Computed values

* ScHfCoZn (#99), spins antiparallel between neighbouring (100) planes: r2SCAN meta-GGA (remark: doubtful) net moment 0.00 μB/atom
* Ag2Sb2MnSe6 (#5), C2-ordered, unlike-pair fraction 44%: vdW-DF2 density of states within about 0.4 eV of the Fermi level 0.390 states/eV per atom, spin polarisation near the Fermi level 41.16 %, largest spin moment on one atom 3.967 μB
* Pb3HgSe2Te2 (R-3m): r2SCAN meta-GGA mean electron mass 0.18 m_e
* CuCN (#183), fixed AuCN cell: HSE06+BSE binding energy of the lowest direct exciton 0.661 eV, energy of the lowest bright exciton 2.776 eV, onset of strong absorption (10 per μm) 2.598 eV, reflectance at 589 nm 16.90 %, refractive index at 589 nm 2.396; vs expt.: unstrained CuCN (phase not stated): refractive index = 1.8 (at 589 nm, middle principal value)
* C3F6 (#2), under an applied pressure of 1 GPa: HSE06+D3(BJ) computed smallest direct gap 6.756 eV
* Ag12Sn2BiP (#139): MACE-MPA-0 (machine-learned potential) volume 19.4 Å³/atom
* RbCs5As2 (P3m1): DFT-LDA energy of formation -0.35 eV/atom
* Ba2HfO4 (I4/mmm): HSE06 hybrid DFT volume 16.7 Å³/atom
* Li2MgSnS4 (#7): MACE-MPA-0 (machine-learned potential) energy of formation -1.06 eV/atom
* HfRu4Ge3 (#47): SCAN density of states within about 0.2 eV of the Fermi level 0.190 states/eV per atom
* Bi2MnAlO6 (#123): WC density of states within about 0.2 eV of the Fermi level 0.315 states/eV per atom, spin polarisation near the Fermi level 11.21 %, largest spin moment on one atom 3.221 μB
* Sc2Au2Cd3 (#166), (0001) biaxial strain, ε = -3.6%: r2SCAN meta-GGA lattice constant a 4.639 Å, lattice constant c 22.33 Å, density 9.826 g/cm³, mean distance to the nearest neighbour 2.764 Å, shortest distance from Cd to its first shell of neighbours 2.798 Å, longest distance from Cd to its first shell of neighbours 3.196 Å
* Mo2SSe2Te (#156): HSE03 computed smallest direct gap 0.878 eV
* C3H7NO2 (P-1): r2SCAN meta-GGA (remark: doubtful: it includes the strain energy of another functional's geometry) energy of formation -0.52 eV/atom; vs expt.: formation enthalpy = -517.1 kJ/mol
* FeB-type HfSi (#62): MS-PBEl energy of formation -0.77 eV/atom; vs expt.: formation enthalpy = -34 kcal/mol (298 K, listed as formation energy)
* ZrTi2SeS5 (#8): HSE06 hybrid DFT computed smallest direct gap 1.436 eV
* ZrIr2Si (#63): vdW-DF2 density of states within about 0.2 eV of the Fermi level 0.579 states/eV per atom
* IrCu3 (#12), fixed IrNi3 cell: r2SCAN meta-GGA computed band gap 0.00 eV
* VW3S7Te (#156): rVV10 density of states within about 0.4 eV of the Fermi level 0.168 states/eV per atom, spin polarisation near the Fermi level -34.20 %, shear modulus (Hill average) 34.47 GPa, Young's modulus (Hill average) 85.76 GPa, elastic constant C11 199.6 GPa, elastic constant C12 47.44 GPa
* Ba2CoNiSb2 (#187): HSE06 hybrid DFT density of states within about 0.2 eV of the Fermi level 0.247 states/eV per atom, spin polarisation near the Fermi level -5.18 %, largest spin moment on one atom 2.161 μB
* Ca2PbCl6 (P-31c): rev-vdW-DF2 hole mass (harmonic mean over directions) 3.495 m_e, energy relative to the P-31m order with 67% unlike pairs -1.084 meV/atom
* Ca2Ru3O8 (#12): MACE-MPA-0 (machine-learned potential) lowest optical phonon at the zone centre (negative if imaginary) 104.9 cm⁻¹
* Mg3Ni2PdGa3 (P-6), +2% uniaxial strain along [11-20], other dimensions held: DFT (PBEsol) (remark: doubtful) energy relative to the unstrained cell 2.815 meV/atom
* Hf4Mn (#87): HISS computed band gap 0.00 eV
* Na2IrF6 (P-31m), at 7.5 GPa: HSE06 hybrid DFT largest spin moment on one atom 0.623 μB
* CdCoF5 (#71): HSE06 hybrid DFT volume 14.4 Å³/atom
* Cs2HfBr5I (#107), (110) biaxial strain, ε = +2%: HSE06 hybrid DFT computed smallest direct gap 3.920 eV, hole mass (harmonic mean over directions) 1.075 m_e, energy relative to the unstrained cell 0.996 meV/atom, mean in-plane stress, positive in tension 0.214 GPa
* AgTlTe2 (#122): HSE06 hybrid DFT energy of formation -0.21 eV/atom; vs expt.: AgTlTe2 (phase not stated): formation enthalpy = -62.1 kJ/mol (298 K, EMF)
* Ti6IrBi (#200): PET-OMat-S (machine-learned potential) energy of formation -0.33 eV/atom
* CrPd2PtNi4 (#123): DFT-LDA (remark: not the ground state) lowest optical phonon at the zone centre (negative if imaginary) 110.4 cm⁻¹
* ScGa2AlN4 (#6): r2SCAN meta-GGA shortest distance from Sc to its first shell of neighbours 2.032 Å, longest distance from Sc to its first shell of neighbours 2.140 Å
* Sn3Mg2Se2Te3 (#71), (001) biaxial strain, ε = +0.75%: DFT (PBEsol) computed band gap 0.28 eV